formula  space group  system  functional  cell volume per atom [Å³/atom]  experimental value
Mo2Ti2Si3Ge  #6  +1% biaxial strain in the (001) plane  PBEsol  15.0  -
GeSi3  #166  -  PBEsol  20.7  -
Mn2SeTe  #187  -2.4% uniaxial strain along [0001]  PBEsol  19.3  -
ZnIn2Se4  Fmm2  -  PBE+D3(BJ)  27.1  ZnIn2Se4 (I-4): volume 26.60 Å³/atom (diffraction)